First-principles data

When zinc-blende CoO (F-43m) is calculated with r2SCAN+U+rVV10, the shear modulus G is 35 GPa and the Young's modulus is 98 GPa. Experiment gives CoO (Fm-3m) a shear modulus of 72 GPa (polycrystal, 298 K) and a Young's modulus of 191 GPa (polycrystal, 298 K).
When 15R-ZnS is calculated with r2SCAN, the shear modulus G is 35 GPa and the Young's modulus is 92 GPa. Experimentally, ZnS (F-43m) has a Young's modulus of 74.5 GPa (Cleartran grade). Experimentally, ZnS (cubic, F-43m) has a shear modulus of 33 GPa (polycrystal, 293 K).
We ran r2SCAN+rVV10 on Ag2MgSnTe4 (I-42m) and found that its shear modulus G is 12 GPa and its Young's modulus is 33 GPa.
We ran r2SCAN on LiSc2O3 (Cmmm) and found that its shear modulus G is 119 GPa and its Young's modulus is 292 GPa.
When SC16 GaAs is calculated with r2SCAN, the shear modulus G is 52 GPa and the Young's modulus is 124 GPa. As measured, GaAs (F-43m) has a shear modulus of 46.6 GPa and a Young's modulus of 116 GPa.
We ran r2SCAN on Lu2Si2O7 (P43212) and found that its shear modulus G is 82 GPa and its Young's modulus is 212 GPa. Experiment gives Lu2Si2O7 (C2/m) a Young's modulus of 178 GPa.
When Y2BiSe (R-3m) is calculated with r2SCAN+rVV10, the shear modulus G is 43 GPa and the Young's modulus is 107 GPa.
We ran r2SCAN on orthorhombic Ni2Si and found that its shear modulus G is 72 GPa and its Young's modulus is 194 GPa. Experimentally, Ni2Si (Pnma) has a Young's modulus of 160.88 GPa.
We ran r2SCAN on ZrLa2O5 (Pnma) and found that its shear modulus G is 62 GPa and its Young's modulus is 163 GPa.
When W11Ta5 (Pm) is calculated with r2SCAN, the shear modulus G is 123 GPa and the Young's modulus is 322 GPa.
When CuBTeSe (Cc) is calculated with r2SCAN, the shear modulus G is 49 GPa and the Young's modulus is 124 GPa.
When PdRh3La6 (P2_1/m) is calculated with r2SCAN, the shear modulus G is 12 GPa and the Young's modulus is 34 GPa.
We ran r2SCAN on Zr5CaBa4O15 (P4/mmm) and found that its shear modulus G is 92 GPa and its Young's modulus is 232 GPa.
We ran r2SCAN+U on V3InO8 (P1) and found that its shear modulus G is 45 GPa and its Young's modulus is 123 GPa.
We ran r2SCAN on AuPd4Mg3 (Cmmm) and found that its shear modulus G is 50 GPa and its Young's modulus is 132 GPa.
We ran r2SCAN on Y8ZrN6 (R-3) and found that its shear modulus G is 56 GPa and its Young's modulus is 143 GPa.
We ran r2SCAN on Cd4BaGe2 (Cmmm) and found that its shear modulus G is 25 GPa and its Young's modulus is 66 GPa.
We ran r2SCAN on Co2La2Cl (P-6m2) and found that its shear modulus G is 20 GPa and its Young's modulus is 54 GPa.
When In5As3Se3 (Cm) is calculated with r2SCAN+rVV10, the shear modulus G is 21 GPa and the Young's modulus is 52 GPa.
We ran r2SCAN on α-Pt2Si and found that its shear modulus G is 76 GPa and its Young's modulus is 205 GPa.
When CdPrCsTe3 (Cmcm) is calculated with r2SCAN+rVV10, the shear modulus G is 13 GPa and the Young's modulus is 31 GPa.
We ran r2SCAN on Ga2Cu3Sc (P6_3/mmc) and found that its shear modulus G is 55 GPa and its Young's modulus is 143 GPa.
We ran r2SCAN on Hf3Si (P42/n) and found that its shear modulus G is 73 GPa and its Young's modulus is 186 GPa.
We ran r2SCAN on In3AgSr2 (Cm) and found that its shear modulus G is 24 GPa and its Young's modulus is 61 GPa.